Simulation summary

1. HfPtS4 (space group P2/m, #10), -1.2% (100) biaxial strain: rev-vdW-DF2 lattice constant a 5.801 Å, b lattice parameter 3.564 Å, c lattice constant 5.840 Å, ρ 6.906 g/cm3, mean nearest-neighbour distance 2.448 Å, minimum first-shell coordination distance d_min of Pt 2.421 Å
2. RuCoNiSi6 (space group P3m1, #156): PBEsol lattice constant a 3.823 Å, c lattice constant 9.518 Å, ρ 5.336 g/cm3, mean nearest-neighbour distance 2.315 Å
3. In3GaSe4 (space group P3m1), -1% biaxial strain in the (0001) plane: PBE+D3(BJ) lattice constant a 3.922 Å, c lattice constant 16.70 Å, ρ 5.449 g/cm3, mean nearest-neighbour distance 2.607 Å, minimum first-shell coordination distance d_min of In 2.625 Å, largest In–ligand distance in the first coordination shell 2.786 Å
4. RuNbO4 (space group Cmmm, #65): PBE lattice constant a 6.698 Å, b lattice parameter 6.737 Å, c lattice constant 3.047 Å, ρ 6.231 g/cm3, mean nearest-neighbour distance 2.014 Å, minimum first-shell coordination distance d_min of O 2.007 Å
5. ZrFe4Si2 (space group P4_2/mnm, #136): PBE lattice constant a 6.905 Å, c lattice constant 3.725 Å; vs measured: a = 6.992, c = 3.755 Å (tetragonal ZrFe4Si2-type, powder x-ray diffraction)
6. Cd3HgZn2Te6 (space group P3m1, #156), under 1.5 GPa: PBE lattice constant a 4.495 Å, c lattice constant 22.33 Å, ρ 6.094 g/cm3, mean nearest-neighbour distance 2.736 Å, minimum first-shell coordination distance d_min of Te 2.650 Å, largest Te–ligand distance in the first coordination shell 2.824 Å
7. CaCeZr2O7 (space group Imma, #74), -1.5% (100) biaxial strain: PBE lattice constant a 7.528 Å, b lattice parameter 7.486 Å, c lattice constant 10.48 Å, ρ 5.339 g/cm3, mean nearest-neighbour distance 2.127 Å, minimum first-shell coordination distance d_min of Ce 2.213 Å
8. rock-salt SrTe (space group Fm-3m): PBE lattice constant a 6.725 Å, ρ 4.701 g/cm3, mean nearest-neighbour distance 3.362 Å; vs measured: a = 6.65 Å (rock salt), density = 4.83 g/cm³ (rock-salt)
9. NiAs-type TiTe (space group P63/mmc): PBE lattice constant a 3.672 Å, c lattice constant 7.276 Å, ρ 6.858 g/cm3, mean nearest-neighbour distance 2.794 Å; vs measured: a = 3.842, c = 6.403 Å (hexagonal)
10. Sn2SeCTe5 (space group P3m1, #156), under 2 GPa: rev-vdW-DF2 lattice constant a 4.073 Å, c lattice constant 16.63 Å, ρ 6.718 g/cm3, mean nearest-neighbour distance 2.834 Å
11. ordered W0.25Mo0.75Se2 (space group Imm2, #44), +1.6% (010) biaxial strain: PBE+D3(BJ) lattice constant a 3.332 Å, b lattice parameter 25.32 Å, c lattice constant 5.771 Å, ρ 7.529 g/cm3, mean nearest-neighbour distance 2.540 Å, minimum first-shell coordination distance d_min of W 2.539 Å
12. ZrMoN2 (space group P3m1, #156): r2SCAN lattice constant a 2.986 Å, c lattice constant 17.33 Å, ρ 8.013 g/cm3, mean nearest-neighbour distance 2.231 Å, minimum first-shell coordination distance d_min of Mo 2.199 Å, largest Mo–ligand distance in the first coordination shell 2.209 Å
13. SnMoTeO8 (space group P3m1, #156): PBE+D3(BJ) lattice constant a 5.795 Å, c lattice constant 6.197 Å, ρ 4.332 g/cm3, mean nearest-neighbour distance 1.813 Å
14. Mn3GaN (space group Pm-3m, #221): PBEsol lattice constant a 3.724 Å, ρ 7.990 g/cm3, mean nearest-neighbour distance 2.016 Å; vs measured: a = 3.898 Å (perovskite)
15. Cd3Se2Te (space group P3m1, #156), uniaxial [0001] strain of +0.75%: PBEsol lattice constant a 4.392 Å, c lattice constant 10.87 Å, ρ 5.699 g/cm3, mean nearest-neighbour distance 2.667 Å, minimum first-shell coordination distance d_min of Se 2.634 Å, largest Se–ligand distance in the first coordination shell 2.670 Å
16. rhombohedral Bi2Se3 (space group R-3m), +3% biaxial strain in the (0001) plane: PBE+D3(BJ) lattice constant a 4.269 Å, c lattice constant 27.46 Å, ρ 7.525 g/cm3, mean nearest-neighbour distance 2.931 Å, minimum first-shell coordination distance d_min of Bi 2.890 Å, largest Bi–ligand distance in the first coordination shell 3.093 Å; vs measured: unstrained Bi2Se3 (R-3m): density = 7.51 g/cm³ (298 K); unstrained Bi2Se3 (tetradymite type, R-3m): a = 4.138, c = 28.64 Å (hexagonal axes)
17. Ba2SrTi3O9 (space group Amm2, #38), -0.8% (001) biaxial strain: PBEsol lattice constant a 3.904 Å, b lattice parameter 5.562 Å, c lattice constant 16.93 Å, ρ 5.873 g/cm3, perpendicular strain ε_⊥ along the (001) normal 0.495 %
18. Ga3AlSb4 (space group Pmm2), +1.5% uniaxial strain along [010]: PBEsol lattice constant a 4.337 Å, b lattice parameter 8.808 Å, c lattice constant 6.064 Å, ρ 5.184 g/cm3, mean nearest-neighbour distance 2.654 Å, minimum first-shell coordination distance d_min of Sb 2.650 Å
19. MgTiO3 (space group I4/mcm, #140): PBE lattice constant a 5.315 Å, c lattice constant 7.538 Å, ρ 3.748 g/cm3, mean nearest-neighbour distance 1.999 Å, minimum first-shell coordination distance d_min of O 1.885 Å, largest O–ligand distance in the first coordination shell 1.978 Å; vs measured: MgTiO3 (hexagonal, R-3): density = 3.85 g/cm³ (298 K)
20. MgCdZnS3 (space group P3m1), +2.4% biaxial strain in the (0001) plane: PBE lattice constant a 4.114 Å, c lattice constant 19.45 Å, ρ 3.474 g/cm3, mean nearest-neighbour distance 2.444 Å, minimum first-shell coordination distance d_min of Zn 2.355 Å, largest Zn–ligand distance in the first coordination shell 2.473 Å
21. SrTiO3 (space group P4/mbm, #127), +1.6% (110) biaxial strain: PBEsol lattice constant a 5.529 Å, c lattice constant 3.958 Å, ρ 5.037 g/cm3, mean nearest-neighbour distance 2.116 Å, minimum first-shell coordination distance d_min of O 1.930 Å, largest O–ligand distance in the first coordination shell 1.979 Å; vs measured: unstrained SrTiO3 (perovskite, Pm-3m): density = 5.12 g/cm³ (from unit-cell volume)
22. KLaSn2O6 (space group P4/mmm, #123), +1% (110) biaxial strain: PBE lattice constant a 4.095 Å, c lattice constant 8.325 Å, ρ 6.085 g/cm3, mean nearest-neighbour distance 2.214 Å, minimum first-shell coordination distance d_min of La 2.726 Å, largest La–ligand distance in the first coordination shell 2.920 Å
23. Fe7Co6Ni (space group P2/m, #10), +1% (001) biaxial strain: PBE lattice constant a 6.406 Å, b lattice parameter 2.898 Å, c lattice constant 8.862 Å, ρ 8.182 g/cm3, mean nearest-neighbour distance 2.460 Å, minimum first-shell coordination distance d_min of Co 2.456 Å
24. Ti2Ni (space group Fd-3m, #227), under 4.5 GPa: PBEsol (remark: doubtful: the cell may not be fully relaxed) lattice constant a 11.04 Å, ρ 6.100 g/cm3, mean nearest-neighbour distance 2.482 Å, minimum first-shell coordination distance d_min of Ni 2.422 Å, largest Ni–ligand distance in the first coordination shell 2.837 Å, relative volume variation -2.765 %; vs measured: Ti2Ni (Fd-3m) at ambient pressure: a = 11.278 Å (diffraction)
25. NaTmO2 (space group I41/amd), +1.5% biaxial strain in the (001) plane: PBE lattice constant a 4.654 Å, c lattice constant 10.14 Å, ρ 6.772 g/cm3, mean nearest-neighbour distance 2.289 Å, minimum first-shell coordination distance d_min of Tm 2.272 Å, largest Tm–ligand distance in the first coordination shell 2.342 Å
26. Ga4Se3S (space group R3m), -0.8% biaxial strain in the (0001) plane: PBE+D3(BJ) lattice constant a 3.699 Å, c lattice constant 47.33 Å, ρ 4.867 g/cm3, mean nearest-neighbour distance 2.430 Å, minimum first-shell coordination distance d_min of Se 2.455 Å, largest Se–ligand distance in the first coordination shell 2.456 Å
27. Ba2ZnTeO6 (space group Fm-3m, #225): PBEsol lattice constant a 8.142 Å, ρ 6.935 g/cm3, mean nearest-neighbour distance 2.154 Å
28. GeS, nanosheet: PBEsol lattice constant a 3.744 Å, b lattice parameter 4.009 Å, mean nearest-neighbour distance 2.375 Å, out-of-plane distance between the outermost atoms 2.409 Å, minimum first-shell coordination distance d_min of S 2.375 Å, largest S–ligand distance in the first coordination shell 2.510 Å
29. BaPbTi2O6 (space group P4/mmm, #123): PBE lattice constant a 4.000 Å, c lattice constant 7.986 Å, ρ 6.971 g/cm3, mean nearest-neighbour distance 2.156 Å, minimum first-shell coordination distance d_min of Ti 1.967 Å, largest Ti–ligand distance in the first coordination shell 2.026 Å
30. MgFe3Ge2O8 (space group C2/m): PBE+U lattice constant a 10.56 Å, b lattice parameter 6.123 Å, c lattice constant 5.142 Å, conventional unit cell angle β 90.10 °
31. ordered Hf0.2Zr0.8N (space group I4/m, #87): PBEsol lattice constant a 7.185 Å, c lattice constant 4.537 Å, ρ 8.698 g/cm3, mean nearest-neighbour distance 2.252 Å, minimum first-shell coordination distance d_min of N 2.235 Å, largest N–ligand distance in the first coordination shell 2.298 Å
32. Ce2AsN2 (space group I4/mmm), at 2 GPa: r2SCAN lattice constant a 3.859 Å, c lattice constant 12.73 Å, ρ 6.714 g/cm3, mean nearest-neighbour distance 2.478 Å, average of the 4 shortest interatomic distances from the Ce site 2.247 Å